C5H8Cl8Nb2O5 (P21/c): calculated and measured properties

### Volume
| source | value | notes |
|---|---|---|
| r²SCAN+D3(BJ) | 15.85 Å³/atom | calculated |
| rVV10 | 15.74 Å³/atom | calculated |
| r²SCAN+D3(BJ)-ATM | 16 Å³/atom | calculated |
| PET-OMat-S+D3(BJ) (machine-learned potential) | 16.18 Å³/atom | calculated |
| measured | 15.98 Å³/atom | 173 K, diffraction |